DFT-PBE run on CSi4 (space group P1, No. 1) finished: atomic volume = 15.8 Å3/atom
MACE-MPA-0+D3(BJ) (machine-learned potential) run on ReVS3Te (space group Pmn21, No. 31) finished: atomic volume = 19.1 Å3/atom
SevenNet-0 (machine-learned potential) run on Zn5SSe2Te2 (space group R3m, No. 160) finished: atomic volume = 25.2 Å3/atom
WC run on In2S3 (space group R-3c) finished: atomic volume = 22.4 Å3/atom [expt.: volume = 21.83 Å³/atom (diffraction)]
MACE-MPA-0 (machine-learned potential) run on MnNbC2 (space group P63/mmc) finished: atomic volume = 9.9 Å3/atom
DFT (r2SCAN) run on Ni2GeSi (space group P21, No. 4) finished: atomic volume = 12.0 Å3/atom
DFT-PBE run on BaSrNiWO6 (space group F-43m) finished: atomic volume = 13.1 Å3/atom
DFT (r2SCAN) run on α-PbO2-type germanium dioxide (space group Pbcn, No. 60) finished: atomic volume = 9.2 Å3/atom [expt.: GeO2 (P42/mnm): volume = 9.20 Å³/atom (diffraction)]
DFT-PBEsol run on KCdSb (space group P4/nmm) finished: atomic volume = 31.2 Å3/atom
MACE-MPA-0 (machine-learned potential) run on TiO (space group P-62m) finished: atomic volume = 10.3 Å3/atom [expt.: TiO (Fm-3m): volume = 9.11 Å³/atom (diffraction)]
DFT (r2SCAN) run on TaNb3 (space group Fm-3m, No. 225) finished: atomic volume = 18.3 Å3/atom
DFT (LDA) run on Co2NiSi6 (space group Immm, No. 71) finished: atomic volume = 12.4 Å3/atom
DFT (LDA) run on Co2Al5 (space group C2/m, No. 12) finished: atomic volume = 13.2 Å3/atom [expt.: Co2Al5 (P63/mmc): volume = 13.67 Å³/atom (diffraction)]
DFT (r2SCAN) run on Sr2TiSnO6 (space group Fm-3m, No. 225) finished: atomic volume = 12.6 Å3/atom
DFT-PBE run on Zr4C3N (space group Pm-3m) finished: atomic volume = 12.8 Å3/atom
PET-OMat-S (machine-learned potential) run on Cd2Al3CrS8 (space group R-3m) finished: atomic volume = 19.8 Å3/atom
DFT (r2SCAN) run on hexagonal ditantalum nitride (space group P-31m, No. 162) finished: atomic volume = 13.3 Å3/atom
SevenNet-0 (machine-learned potential) run on Hf3WO8 (space group P1) finished: atomic volume = 11.7 Å3/atom
PET-MAD-S 1.6 (machine-learned potential) run on NbSiC2 (space group R3m, No. 160) finished: atomic volume = 12.2 Å3/atom
Stillinger-Weber (force field) run on HgTe (space group F-43m) finished: atomic volume = 33.7 Å3/atom [expt.: volume = 33.50 Å³/atom (diffraction)]
GFN1-xTB (tight binding) run on zinc blende aluminum arsenide finished: atomic volume = 21.7 Å3/atom [expt.: volume = 22.67 Å³/atom (diffraction)]
PET-MAD-S 1.6 (machine-learned potential) run on TiTaSi4 (space group C2/m, No. 12) finished: atomic volume = 14.3 Å3/atom
DFT-PBE run on Al3GaO6 (space group Cm, No. 8) finished: atomic volume = 10.0 Å3/atom
DFT-PBE run on CdZn2O3 (space group R3) finished: atomic volume = 13.8 Å3/atom